SnHgS₂ (P3̄m1) was studied in HSE12s, where its theoretical widest gap near the Fermi level equals 0.269 eV and its theoretical gap between filled and empty levels equals 0.269 eV.
Within r2SCAN, a neutral Ba vacancy (V_{Ba}) in monoclinic Ba₂CoSi₂O₇ (24 atoms/cell) (remark: doubtful) is found to have a theoretical widest gap near the Fermi level of 1.988 eV.
A N dopant on an O site (N_{O}) (site 1 of 3) in SiO₂ (I4₁/amd) (3.12% N doping) was studied in HSE06, where its theoretical widest gap near the Fermi level equals 3.523 eV, its theoretical gap between filled and empty levels equals 2.805 eV, its net spin moment of the cell equals 1 μB and its largest spin moment on one atom equals 0.612 μB. Experiment gives undoped SiO2 (phase not stated) a band gap of 9.0 eV (300 K).
Within CAM-B3LYP, cubic antiperovskite Ca3GeO (Pm-3m) is found to have a theoretical widest gap near the Fermi level of 2.809 eV and a theoretical gap between filled and empty levels of 2.809 eV. Experimentally, Ca3GeO (Imma) has a band gap of 0.8 eV (powder, diffuse reflectance).
Al₃NP₂ (P4̄m2) was studied in B3LYP, where its theoretical widest gap near the Fermi level equals 1.738 eV and its theoretical gap between filled and empty levels equals 1.738 eV.
Within PBEsol, a neutral In-on-P antisite (site 1 of 4) in InAl3P4 (Pm) (32-atom cell) is found to have a theoretical widest gap near the Fermi level of 0.566 eV and a theoretical gap between filled and empty levels of 0.000 eV.
Within r2SCAN, a neutral Ta-on-Cu antisite defect (Ta_{Cu}) in Rb₂CuTaS₄ (Fddd) (32 atoms/cell) is found to have a theoretical widest gap near the Fermi level of 1.100 eV and a theoretical gap between filled and empty levels of 1.100 eV.
Within HSE06, a neutral O vacancy (V_{O}) (4-fold site) in CaBi₂ZrO₆ (R3) (30 atoms/cell) is found to have a theoretical widest gap near the Fermi level of 2.001 eV and a theoretical gap between filled and empty levels of 2.001 eV.
Within HSE06, a neutral Ge vacancy (V_{Ge}) (next to 4 Ge) in ordered Ge₀.₈Si₀.₂ (I4₁/amd) (50 atoms/cell) is found to have a theoretical widest gap near the Fermi level of 0.318 eV and a theoretical gap between filled and empty levels of 0.000 eV. Measurements on undoped Ge0.8Si0.2 (alloy, Fd-3m) find a band gap of 0.86 eV (single crystal).
Within AM05, Ag2HgSiSSe3 (Cm) is found to have a theoretical widest gap near the Fermi level of 0.220 eV and a theoretical gap between filled and empty levels of 0.220 eV.
An In dopant on a Cd site (In_{Cd}) (site 2 of 2) in Cd₂HgS₃ (P3m1) (12.5% In doping) was studied in r2SCAN, where its theoretical widest gap near the Fermi level equals 0.581 eV and its theoretical gap between filled and empty levels equals 0.000 eV.
An O dopant on a P site (O_{P}) (site 5 of 5) in ordered Ga₀.₄Al₀.₆P (Cm) (1 out of 15) was studied in DD-r2SCANH (remark: doubtful: the moment doesn't fit the electron count, so bands are partly filled on this k-mesh), where its theoretical widest gap near the Fermi level equals 0.820 eV, its theoretical gap between filled and empty levels equals 0.000 eV, its net spin moment of the cell equals 0.500 μB and its largest spin moment on one atom equals 0.131 μB.
S substituting for Se in FrAu3Se2 (P-3m1) (1 in 12) was studied in DD-RSH-CAM, where its theoretical widest gap near the Fermi level equals 3.631 eV and its theoretical gap between filled and empty levels equals 3.631 eV.
A Sn dopant on a Tl site (Sn_{Tl}) in HCuTlSeO₅ (P2₁/m) (1 out of 4) was studied in BEEF-vdW (remark: not the ground state; doubtful), where its theoretical widest gap near the Fermi level equals 0.563 eV.
Within HSE06, Se substituting for Cl in NaO2Cl (C2/c) (1 in 6) is found to have a theoretical widest gap near the Fermi level of 2.385 eV, a theoretical gap between filled and empty levels of 2.385 eV, a net spin moment of the cell of 1 μB and a largest spin moment on one atom of 0.166 μB.
Sc2Ga2GeO8 (C2/m) was studied in B3PW91, where its theoretical widest gap near the Fermi level equals 5.096 eV and its theoretical gap between filled and empty levels equals 5.096 eV.